Simulation summary

r2SCAN predicts that LiO₄Rb₂V (Cmc2₁, #36) has an electronic contribution to the dielectric constant from r2SCAN of 2.77.
r2SCAN predicts that NaBa2PuO6 (Fm-3m) has an energy released on CO₂ uptake of 1.60 eV per molecule and a CO₂ uptake by weight in the first reaction step of 10.4 %.
HSE06 predicts that F₆HgPt (R3̄, #148) has a calculated direct band gap of 3.96 eV.
PBEsol+DMFT at 600 K, paramagnetic predicts that Mn3Ti3O8 (P2/c) (double counting: following, kelvin: 600) has a paramagnetic DFT+DMFT gap of 1.1 eV, a largest long-lived local moment of the paramagnet along a single axis from dynamical mean-field theory of 4.8 Bohr magnetons and a largest DMFT instantaneous local moment m_inst along the spin quantisation axis of 4.84 Bohr magnetons.
HSEsol predicts that BrCl₃OsSc₄ (P1̄, #2) has a V/N of 21.9 Å^3/atom.
r2SCAN predicts that ordered Cs₀.₈K₀.₂F (I4/m, #87) has a density ρ of 4.33 g/cm3, an E_hull (compound itself excluded from the hull) of 17 meV per atom and a cohesive energy of 3.65 eV/atom.
r2SCAN predicts that Y-211 (BaCuO₅Y₂) has a net magnetization of 0.00 μB/atom.
Measurements on CdCl2SSn (orthorhombic) find a band gap of 2.87 eV. HSE06 gives CdCl₂SSn (Cmcm, #63) a calculated E_g of 3.31 eV.
r²SCAN fit to orders, mean field predicts that CaCr₂Se₄ (Fd3̄m, #227) has a mean-field estimate of the Curie point from J_ij fitted to spin-configuration energies of 364 K.
r2SCAN predicts that Be₄MoN₂O₃ (P3m1, #156) has a V/N of 7.7 Å^3/atom.
r2SCAN predicts that NbS₃Tl (P6₃mc, #186) has an E_form of -0.85 eV/atom.
r²SCAN+rVV10 predicts that Ca2ScCSb (P4/mmm) has a calculated E_g of 0.00 eV.
r2SCAN predicts that K₂P₂Pt (Cmcm, #63) has a V/N of 26.4 Å^3/atom.
r²SCAN+rVV10 predicts that ordered K₀.₅Li₀.₅F (I4̄2d, #122) has a density ρ of 2.59 g/cm3, an E_hull (compound itself excluded from the hull) of 55 meV per atom and a cohesive energy of 4.11 eV/atom.
r2SCAN gives ordered Ba₀.₂₅Sr₀.₂₅Ca₀.₅ (P4mm, #99) an E_form of 0.03 eV/atom.
r²SCAN+rVV10 predicts that Cs2Sn2IBr5 (P4/mbm) has a V/N of 39.1 Å^3/atom.
r²SCAN+rVV10 predicts that Ag₃I₅ (R3̄m, #166) has an E_form of -0.17 eV/atom.
As measured, CrF2 (P21/c) has a volume of 12.96 Å³/atom (diffraction). r2SCAN gives CrF₂ (P1̄, #2) a V/N of 13.2 Å^3/atom.
HSE06 gives AcMg₃P₃ (P6₃/mmc, #194) a calculated direct band gap of 1.90 eV.
r²SCAN+rVV10 gives ClRhTe (Pmmn, #59) a net magnetization of 0.00 μB/atom.
HSEsol gives BrCl₃Cs₂Zn (P2₁/m, #11) a net magnetization of 0.00 μB/atom.
In experiments on H2O4PTl (phase not stated), the density is 4.726 g/cm³ (monoclinic). r²SCAN+rVV10 predicts that H₂O₄PTl (P2₁, #4) has a density ρ of 4.96 g/cm3, an E_hull (compound itself excluded from the hull) of 6 meV per atom and a cohesive energy of 4.43 eV/atom.
PBE gives B₆MgVW (R3m, #160) a V/N of 8.6 Å^3/atom.
r2SCAN predicts that Hf2SnO6 (Pnnm) has a V/N of 12.4 Å^3/atom.